{"compound": "HfAgSn intermetallic", "space_group": "P6̄2m, no. 189", "method": "PET-OMAD-S (machine-learned potential)", "Hill-averaged shear modulus GH [GPa]": 27.80, "VRH-averaged elastic modulus E [GPa]": 76.88, "C11 [GPa]": 129.9, "C12 [GPa]": 88.31, "C13 [GPa]": 104.2, "C33 [GPa]": 138.1}
{"compound": "Cs₂SnGeI₆", "space_group": "P4/m, no. 83", "method": "PET-OMAD-S (machine-learned potential)", "Hill-averaged shear modulus GH [GPa]": 9.06, "VRH-averaged elastic modulus E [GPa]": 23.32, "C11 [GPa]": 28.34, "C12 [GPa]": 18.08, "C13 [GPa]": 6.97, "C33 [GPa]": 43.41}
{"compound": "Pb₃Si₅C₄Ge₄", "space_group": "Pm, no. 6", "method": "PET-OMat-S (machine-learned potential)", "Hill-averaged shear modulus GH [GPa]": 29.07, "VRH-averaged elastic modulus E [GPa]": 76.35}
{"compound": "BaSrPt2As2", "space_group": "P-3m1", "method": "PET-OMAD-S (machine-learned potential)", "Hill-averaged shear modulus GH [GPa]": 25.09, "VRH-averaged elastic modulus E [GPa]": 67.45, "C11 [GPa]": 137.5, "C12 [GPa]": 99.80, "C13 [GPa]": 37.87, "C33 [GPa]": 80.17}
{"compound": "Al8Se7S", "space_group": "P3m1", "method": "PET-MAD-S 1.6+D3(BJ) (machine-learned potential)", "Hill-averaged shear modulus GH [GPa]": 22.70, "VRH-averaged elastic modulus E [GPa]": 56.55, "C11 [GPa]": 101.5, "C12 [GPa]": 26.39, "C13 [GPa]": 10.91, "C33 [GPa]": 54.12}
{"compound": "hawleyite (CdS)", "method": "MACE-MPA-0+D3(BJ) (machine-learned potential)", "Hill-averaged shear modulus GH [GPa]": 12.13, "VRH-averaged elastic modulus E [GPa]": 33.96, "C11 [GPa]": 63.15, "C12 [GPa]": 53.62, "C44 [GPa]": 22.22, "isotropic Poisson ratio (VRH)": 0.400, "lab value": "CdS (hexagonal, P63mc): shear modulus = 15 GPa (polycrystal, 293 K), Young's modulus = 42 GPa (polycrystal, 293 K), Poisson's ratio = 0.38 (polycrystal, 293 K)"}
{"compound": "ZnSiO3", "space_group": "C2/m", "method": "MACE-MPA-0 (machine-learned potential)", "Hill-averaged shear modulus GH [GPa]": 53.54, "VRH-averaged elastic modulus E [GPa]": 145.0, "isotropic Poisson ratio (VRH)": 0.354, "isotropic aggregate VP [km/s]": 7.062, "shear sound speed (polycrystalline) [km/s]": 3.357, "Debye temperature ΘD from the average sound velocity [K]": 523.8}
{"compound": "La₂RuAlO₆ (lanthanum ruthenium aluminum oxide)", "space_group": "P4/mmm, no. 123", "method": "PET-OMat-S (machine-learned potential)", "Hill-averaged shear modulus GH [GPa]": 59.49, "VRH-averaged elastic modulus E [GPa]": 161.2, "C11 [GPa]": 314.4, "C12 [GPa]": 157.7, "C13 [GPa]": 91.22, "C33 [GPa]": 361.0}
{"compound": "Sr₂ZrNbO₆ (strontium zirconium niobium oxide)", "space_group": "P4/mmm, no. 123", "method": "MACE-MPA-0 (machine-learned potential)", "Hill-averaged shear modulus GH [GPa]": 77.58, "VRH-averaged elastic modulus E [GPa]": 200.1, "C11 [GPa]": 316.3, "C12 [GPa]": 81.00, "C13 [GPa]": 81.96, "C33 [GPa]": 306.5}
{"compound": "CoCu intermetallic", "space_group": "R3̄m, no. 166", "method": "MACE-MPA-0 (machine-learned potential)", "Hill-averaged shear modulus GH [GPa]": 76.98, "VRH-averaged elastic modulus E [GPa]": 201.4, "C11 [GPa]": 331.1, "C12 [GPa]": 149.3, "C13 [GPa]": 84.36, "C33 [GPa]": 292.1}
{"compound": "Mn2Fe3Co7", "space_group": "Fmmm", "method": "MEAM (force field)", "Hill-averaged shear modulus GH [GPa]": 70.54, "VRH-averaged elastic modulus E [GPa]": 189.4, "isotropic Poisson ratio (VRH)": 0.343, "isotropic aggregate VP [km/s]": 5.932, "shear sound speed (polycrystalline) [km/s]": 2.903, "Debye temperature ΘD from the average sound velocity [K]": 431.2}
{"compound": "Ir2PdNiSi4", "space_group": "Pm", "method": "SevenNet-0 (machine-learned potential)", "remark": "doubtful: it relaxed to a cell whose proportions differ from the given one's by over 8%", "Hill-averaged shear modulus GH [GPa]": 47.89, "VRH-averaged elastic modulus E [GPa]": 131.6}
{"compound": "wurtzite CdSe", "space_group": "P6₃mc, no. 186", "method": "DFT (PBE)", "Hill-averaged shear modulus GH [GPa]": 14.68, "VRH-averaged elastic modulus E [GPa]": 39.74, "C11 [GPa]": 65.83, "C12 [GPa]": 37.70, "C13 [GPa]": 31.14, "lab value": "shear modulus = 15 GPa (polycrystal, 298 K), Young's modulus = 50 GPa, C11 = 74.1 GPa (hexagonal, single crystal, 298 K), C12 = 46.1 GPa, C13 = 38.9 GPa"}
{"compound": "Cu₂MgSi₂O₆", "space_group": "R3̄, no. 148", "method": "MACE-MPA-0 (machine-learned potential)", "Hill-averaged shear modulus GH [GPa]": 15.43, "VRH-averaged elastic modulus E [GPa]": 41.60, "C11 [GPa]": 189.7, "C12 [GPa]": 109.0, "C13 [GPa]": 8.95, "C33 [GPa]": 19.73}
{"compound": "Ba₂ZrSnSe₆ (barium zirconium tin selenide)", "space_group": "P4/mmm, no. 123", "method": "MACE-MPA-0 (machine-learned potential)", "Hill-averaged shear modulus GH [GPa]": 12.02, "VRH-averaged elastic modulus E [GPa]": 32.81, "C11 [GPa]": 82.40, "C12 [GPa]": 21.48, "C13 [GPa]": 22.29, "C33 [GPa]": 68.65}
{"compound": "Pb₂AlTaO₆ (lead aluminum tantalum oxide)", "space_group": "P4/mmm, no. 123", "method": "MACE-MPA-0 (machine-learned potential)", "Hill-averaged shear modulus GH [GPa]": 96.08, "VRH-averaged elastic modulus E [GPa]": 242.5, "C11 [GPa]": 304.3, "C12 [GPa]": 106.0, "C13 [GPa]": 115.6, "C33 [GPa]": 249.5}